DFT results

When PdGe in P213 (at 10 GPa) is calculated with HSE06 hybrid DFT, the calculated band gap E_g is 0.00 eV. We ran r2SCAN meta-GGA on AgGaSTe in I212121 and found that its lattice parameter a is 5.863 Å, its unit cell dimension b is 6.286 Å, its lattice constant c is 11.16 Å, its density ρ is 5.444 g/cc and its average nearest-neighbor distance is 2.463 Å. Experimentally, unstrained AlAs (F-43m) has a volume of 22.67 Å³/atom (diffraction). When B8 aluminum arsenide (under biaxial strain of +1.2% in the (0001) plane) is calculated with HSE06 hybrid DFT, the volume is 18.3 Å^3/atom. We ran DFT-LDA on Nb2Ru in P-3m1 and found that its density of states N(E) averaged over approximately E_F ± 0.2 eV is 0.498 states/eV per atom. When MoRh2Cu in I4/mmm is calculated with DFT-LDA, the density of states N(E) averaged over approximately E_F ± 0.4 eV is 0.649 states/eV per atom. We ran mBEEF on Pt2PdAl in P4/mbm and found that its volume is 14.3 Å^3/atom. We ran PET-OMat-S (machine-learned potential) on lutetium scandate in P21/m and found that its volume is 12.2 Å^3/atom. We ran DFT (PBEsol) on Lu2GeMoO8 in I-4 and found that its C33 is 243.0 GPa, its C44 is 20.92 GPa, its VRH Poisson's ratio is 0.414, its polycrystalline longitudinal sound velocity is 5.045 km s⁻¹, its S-wave velocity of the polycrystalline material is 1.928 km s⁻¹ and its θ_D^el is 289.9 K. When VNi6Bi in P4/mmm (under biaxial strain of -1% in the (001) plane) is calculated with HSE06 hybrid DFT, the density of states N(E) averaged over approximately E_F ± 0.2 eV is 0.507 states/eV per atom, the elastic strain energy is 1.760 meV atom⁻¹ and the average in-plane stress (tensile positive) is -2.471 GPa. When zinc aluminate in Cmcm is calculated with DFT (PBEsol), the conduction-band effective mass is 0.33 m_e. When Ge2Sn3S7Se3 in P3m1 (with the lattice vectors of Ti2Sn3S7Se3) is calculated with r2SCAN+D3(BJ), the lowest ω_opt(Γ) (< 0 if imaginary) is 15.00 cm^-1. Experimentally, Ta0.2W0.8 (alloy, Im-3m) has a Young's modulus of 321 GPa (polycrystal, powder metallurgy, read from smoothed curve). We ran DFT (PBEsol) on TaW4 in I4/mmm and found that its density of states N(E) averaged over approximately E_F ± 0.2 eV is 0.324 states/eV per atom, its Hill-averaged shear modulus G_H is 141.3 GPa, its VRH Young's modulus is 366.3 GPa, its C11 is 511.2 GPa, its C12 is 194.2 GPa and its C13 is 196.8 GPa. We ran DFT (PBEsol) on Sc2O in P63mc and found that its density of states N(E) averaged over approximately E_F ± 0.2 eV is 0.861 states/eV per atom, its ħω_p (directional average) is 2.851 eV, its free-carrier plasma energy in the ab plane is 2.944 eV, its ω_p ∥ c is 2.655 eV, its ⟨ρλ⟩ (orientational average) is 13.94 10⁻¹⁶ Ω m² and its ab-plane ρ × λ is 13.64 10⁻¹⁶ Ω m². When Ge3Sn6C in R3m is calculated with PET-OMAD-S (machine-learned potential) (remark: without LO-TO splitting), the highest-frequency Γ mode without LO–TO splitting is 514 cm^-1. We ran r2SCAN meta-GGA on chalcopyrite zinc tin antimonide (biaxially strained by +3.6% in the (001) plane, cell otherwise fixed) and found that its elastic strain energy is 24.53 meV atom⁻¹ and its average in-plane stress (tensile positive) is 3.202 GPa. In the lab, Al0.2Ga0.8N (alloy, P63mc) shows an electronic permittivity of 4.77 (film, in the basal plane, infrared reflectance fit). We ran DFT (PBEsol) on Ga4AlN5 in I-4 and found that its lowest ω_opt(Γ) (< 0 if imaginary) is 191.5 cm^-1, its average electronic part of the relative permittivity is 5.631, its isotropic average of the lattice thermal conductivity tensor at 300 K is 108.7 W/(m·K), its phonon thermal conductivity κ_ph in the plane normal to c at 300 K is 111.4 W/(m·K), its phonon thermal conductivity along the c-axis at 300 K is 103.3 W/(m·K) and its lattice thermal conductivity (κ_xx + κ_yy + κ_zz)/3 at 300 K with one isotope per element is 116.9 W/(m·K).